First-principles data

In experiments on the (110) surface of NiAl (Pm-3m), the work function is 4.81 eV (CsCl structure (B2), (110) face, photoemission low-energy cutoff). the B2 nickel monoaluminide (110) surface (space group Pm-3m) (10.1-Å-thick slab) was studied in DFT (PBEsol), where its electron work function equals 4.85 eV.